Calculated properties

Compound	Space group	Method	Result	measured
AsMnRu	P-62m	r2SCAN	volume 14.8 Å3/atom	volume = 14.76 Å³/atom (diffraction)
N-phase sodium metaniobate	-	MPB, on r2SCAN with the gap of HSE06	minimum center-to-center spacing of two waveguides at a wavelength of 450 nm 641 nm	-